DFT results

Calculations on TaPd in P4/nmm (-3% biaxial strain in the (001) plane) with HISS yield a calculated band gap of 0.00 eV.
With r²SCAN+D3(BJ)-ATM, we obtain for tetragonal SnZn2O4 in I-42m a calculated band gap of 1.56 eV.
With DFT-PBEsol, we obtain for tetragonal GaZrSc2C in P4/mmm a calculated band gap of 0.00 eV.
Calculations on rhombohedral Rh5Mg in R32 (12 GPa) with DFT-r2SCAN yield a calculated band gap of 0.00 eV.
With HSE06+D3, we obtain for orthorhombic AuS2I in C222_1 a calculated band gap of 1.24 eV.
Calculations on TaTi2N3 in P63mc (on the lattice of TaW2N3) with DFT-HSE06 yield a calculated band gap of 0.00 eV.
With DFT-HSE06, we obtain for cubic InCuNiHf in F-43m (-3% equibiaxial strain in (001), other strain components zero) a calculated band gap of 0.00 eV.
Calculations on AgCuCdSiTe4 in I-4 (+2% biaxial strain in the (110) plane) with CAM-B3LYP+SOC yield a calculated band gap of 3.13 eV.
Calculations on tetragonal Tl4GeBi2S in I-42m with HISS yield a calculated band gap of 0.00 eV.
When In0.75Al0.25P (alloy, P63mc) is measured, the band gap is 2.05 eV (nanostructure, 300 K, cathodoluminescence). Calculations on rhombohedral ordered In0.75Al0.25P in R3m with DD-PBE0 yield a calculated band gap of 1.74 eV.
In experiments on unstrained MgSiN2 (wurtzite-type superstructure, orthorhombic, Pna21), the band gap is 5.6 eV (powder, X-ray absorption and emission spectroscopy). Calculations on orthorhombic MgSiN2 in Pna21 (+1.2% uniaxial strain along [100]) with M05 yield a calculated band gap of 6.90 eV.
Calculations on orthorhombic SnHgZn2S4 in Pmm2 with DFT-HSE06 yield a calculated band gap of 0.00 eV.
Calculations on VFe3 in Pm-3m with GW (G0W0@PBE) (remark: doubtful) yield a calculated band gap of 0.00 eV.
Calculations on tetragonal ordered Al0.5Ga0.5N in P4/mmm ((3,3) superlattice) with DFT-HSE06 yield a calculated band gap of 2.95 eV.
In the lab, unstrained V2O5 (Pmmn) shows a band gap of 2.34 eV. With DFT-HSE06, we obtain for shcherbinaite (V2O5) (biaxial ε∥ = +3%, (100) plane) a calculated band gap of 3.60 eV.
Calculations on tetragonal PbBa4O5 in I4 (biaxial ε∥ = +2%, (001) plane) with DFT-HSE06 yield a calculated band gap of 3.50 eV.
When unstrained GeO2 (rutile, P42/mnm) is measured, the band gap is 4.68 eV (10 K, optical absorption). With DFT-HSE06, we obtain for rutile GeO2 in P42/mnm (+1% uniaxial strain along [110]) a calculated band gap of 3.71 eV.
With DFT-HSE06, we obtain for Hg2Tl4ClF3 in C222 a calculated band gap of 2.15 eV.
In experiments on WSSe (P3m1), the optical gap is 1.89 eV (film, 1 layer, 4 K, reflectance contrast and photoluminescence). Calculations on WSSe in P-3m1 with MVS yield a calculated band gap of 1.04 eV.
Calculations on tetragonal MoWHfTa in P4mm with DFT-HSE06 yield a calculated band gap of 0.00 eV.
Calculations on trigonal Ti4CAs2N in P-3m1 (with the lattice vectors of Ti4CSb2N) with r²SCAN+SOC yield a calculated band gap of 0.00 eV.
With r²SCAN+SOC, we obtain for MgHgTe2 in Pmn21 (at 2 GPa) a calculated band gap of 0.95 eV.
With DFT-HSE06, we obtain for rhombohedral CaSrNI in R3m (with the lattice vectors of SrCaNBr) a calculated band gap of 2.95 eV.
With DFT-HSE06, we obtain for Au3Ag in Pmm2 (at 1.5 GPa) a calculated band gap of 0.00 eV.